DFT results

Compound; Symmetry; Case; Functional; Remark; Mean atomic volume [Å^3/atom]; experimental value
ordered Mg₀.₂₅Cd₀.₇₅S; P4̄3m, cubic; -; DFT (PBEsol); -; 24.2; -
copper selenophosphate (Cu₃PSe₄); P4̄3m, cubic; -; SG4; -; 20.1; Cu3PSe4 (Pmn21): volume 20.39 Å³/atom (diffraction)
Ba₃Mg₂Cu₂P₄; P3̄m1, trigonal; -; MACE-MPA-0 (machine-learned potential); -; 24.2; -
B₃P₂Sb; P4̄m2, tetragonal; -; DFT-LDA; -; 13.2; -
antiperovskite Sr₃SnO; Pm3̄m, cubic; -; DFT (PBEsol); -; 26.5; -
stannite-type Cu₂HgGeTe₄; -; -; PBE0; -; 28.7; -
RaPdF₆; R3̄m, rhombohedral; -; PET-MAD-S 1.6 (machine-learned potential); -; 14.9; -
Mo₃Rh₂Ni; P6̄m2, hexagonal; -; MACE-MPA-0 (machine-learned potential); -; 14.3; -
WNi₃Zn₂; P4/mmm, tetragonal; -; PET-OMat-S (machine-learned potential); -; 12.5; -
IrPt4; I4/m; -; DFT (PBEsol); -; 14.8; -
WAlO₄; Cmmm, orthorhombic; -; r2SCAN meta-GGA; -; 9.9; WAlO4 (C2/m): volume 9.78 Å³/atom (diffraction)
SrCa₂LaNi; P4/mmm, tetragonal; (100) in-plane biaxial strain of -2.25%; MS1; -; 35.8; -
Ba₃NiO₄; R3̄c, rhombohedral; uniaxial strain ε = +2.4% along [112̄0]; MACE-MPA-0+D3(BJ) (machine-learned potential); -; 19.0; -
ordered Cd₀.₅Zn₀.₅PbSb₂; I4̄, tetragonal; -; HISS; -; 34.0; -
ordered Zr₀.₅Ti₀.₅NiGe₂; P4mm, tetragonal; at a pressure of 15 GPa; r2SCAN+rVV10; -; 13.8; -
Ca₂AuGa₃; Cm, monoclinic; -; DFT (PBEsol); -; 20.6; -
Mo2Ru3Al; P4/mmm; -; r2SCAN meta-GGA; -; 14.2; -
Ag₄InBi₃Sb₄; Pm, monoclinic; -; AM05; -; 24.1; -
BaGd₂O₃; C2/m, monoclinic; -; DFT (PBEsol); -; 15.8; -
Na3LiBr4; Pm-3m; -; PET-OMAD-S (machine-learned potential); -; 24.7; -
Hg₃Zn₃Se₄Te₂; Cm, monoclinic; at a pressure of 1 GPa; PET-OMat-S+D3(BJ) (machine-learned potential); -; 27.3; -
chalcopyrite zinc silicon diarsenide; -; at a pressure of 2 GPa; PBEsol+D3; -; 20.4; -
Ti₂W₄CN₅; P3m1, trigonal; -; DFT (PBEsol); -; 9.9; -
BaLaNi2Ru2Ge4; C222; -; DFT (PBEsol); -; 18.5; -
ZrTi₂O; Imma, orthorhombic; -; MS0; doubtful: the cells may differ in a second way, such as a distortion that only some of them made, so their differences needn't come from the stated change; 15.0; ZrTi2O (Cmmm): volume 15.04 Å³/atom (diffraction)
RbYTe2; P63/mmc; -; DFT-LDA; -; 34.4; -
K₃NbO₄; Imm2, orthorhombic; -; MACE-MPA-0 (machine-learned potential); -; 24.3; -
ScAl2Si2; P-3m1; -; LAK; -; 18.6; -
In₂AlAs₃; P3m1, trigonal; -; PET-OMAD-S (machine-learned potential); -; 26.4; -
ZrFe₂Ga; Fm3̄m, cubic; -; MACE-MPA-0 (machine-learned potential); -; 14.3; -
YCr₂SiP; I4mm, tetragonal; -; r2SCAN+rVV10; not the ground state; 16.0; -
Y2HfN3; P-3m1; -; PET-OMAD-S (machine-learned potential); -; 13.1; -